Sb4SeTe5 (C2/m) by DFT (LDA) → shortest distance from Te to its first shell of neighbours 2.974 Å, longest distance from Te to its first shell of neighbours 3.098 Å
Zn2SSe (#115) by DFT (PBE) → volume 21.8 Å³/atom
ZrTiPt2Si4 (#6), +1.5% equibiaxial strain in (010), other strain components zero by PET-MAD-S 1.6 (machine-learned potential) → energy relative to the unstrained cell 5.978 meV/atom, mean in-plane stress, positive in tension 4.088 GPa
WSnS4, sheet by DFT (LDA) (remark: doubtful: it includes the strain energy of another functional's geometry) → formation energy -0.42 eV/atom
CaZn2P2 (P-3m1), -2% biaxial strain in the (0001) plane by DFT (LDA) → hole mass (harmonic mean over directions) 0.207 m_e, energy relative to the unstrained cell 9.222 meV/atom, mean in-plane stress, positive in tension -4.270 GPa
NaPF6 (Fm-3m) by DFT (PBE) (remark: doubtful) → hole mass (harmonic mean over directions) 6.864 m_e
Cu3Au-type Pd3Mn by DFT (r2SCAN) → density of states within about 0.2 eV of the Fermi level 0.761 states/eV per atom, spin polarisation near the Fermi level -37.57 %, largest spin moment on one atom 4.181 μB; vs observed: Pd3Mn (long-period Cu3Au-type superlattice, I4/mmm): ordered moment = 4.1 μB (powder, for Mn, neutron diffraction)
AuAg2Cu2In7 (#3), under an applied pressure of 4 GPa by DFT (r2SCAN) → lattice constant a 5.259 Å, lattice constant b 9.465 Å, lattice constant c 5.353 Å, density 9.509 g/cm³, mean distance to the nearest neighbour 2.753 Å, shortest distance from Au to its first shell of neighbours 2.790 Å
spinel CdGa2O4 (Fd-3m), +2% uniaxial strain along [110] by HSE06@PBE (remark: doubtful: the k-points may have missed a band edge, or a crossing of bands) → calculated band gap 2.95 eV; vs observed: unstrained CdGa2O4 (Fd-3m): band gap = 3.5 eV (powder, diffuse reflectance)
AlGaB2N4 (Amm2), -2% uniaxial strain along [001] by DFT (r2SCAN) → mean electron effective mass 0.61 m_e
Sb2Se3 (#62) by GLLB-SC → calculated band gap 1.49 eV; vs observed: band gap = 1.2 eV (orthorhombic)
Ti3IrSi4 (#6) by DFT (r2SCAN) → formation energy -0.65 eV/atom
WSSe, sheet, strained -1.6% along both in-plane axes by GFN1-xTB (tight binding) → energy relative to the unstrained cell 6.567 meV/atom, mean in-plane stress, positive in tension -2.232 N/m
K2TaNbO6 (#123), (001)-plane biaxial strain: +1% by DFT (PBEsol) (remark: without LO-TO splitting) → highest zone-center phonon frequency 829 cm-1
Pt2S2SeTe (#156) by DFT (PBE) (remark: doubtful) → density of states within about 0.4 eV of the Fermi level 0.595 states/eV per atom
InGaMgO4 (R3m), +3% biaxial strain in the (0001) plane by PET-OMat-S (machine-learned potential) → volume 12.5 Å³/atom
MgSn5O6 (#99), (001)-plane biaxial strain: +2.4% by PBE+D3(BJ) → lattice constant a 3.956 Å, lattice constant c 13.57 Å, density 5.580 g/cm³, mean distance to the nearest neighbour 2.204 Å, shortest distance from Sn to its first shell of neighbours 2.253 Å, longest distance from Sn to its first shell of neighbours 2.286 Å
Ga2AlPSb2 (#44) by DFT (LDA) (remark: doubtful: the gap is so narrow that the bands may be inverted) → mean electron effective mass 0.05 m_e
Co9S8 (#225), -3% axial strain along [001] at fixed cross-section by DFT (r2SCAN) → density of states within about 0.4 eV of the Fermi level 0.387 states/eV per atom, energy relative to the unstrained cell 11.02 meV/atom, uniaxial stress, positive in tension -8.879 GPa
CdMg4O5 (#119), (001)-plane biaxial strain: +1.6% by DFT (PBEsol) → mean electron effective mass 0.33 m_e
Cd2HgS2Se (P3m1), +1.6% biaxial strain in the (0001) plane, other dimensions held by DFT (r2SCAN) → energy relative to the unstrained cell 4.827 meV/atom, mean in-plane stress, positive in tension 1.937 GPa
WNiSi (#38) by DFT (PBE) → longest distance from W to its first shell of neighbours 2.963 Å
Zn4S3Te (#8), (001)-plane biaxial strain: -2% by DFT (PBEsol) (remark: doubtful) → hole mass (harmonic mean over directions) 0.323 m_e
2H-ZnS, (10-10)-plane biaxial strain: +1% by revPBE+D3 → energy relative to the unstrained cell 1.648 meV/atom, mean in-plane stress, positive in tension 1.398 GPa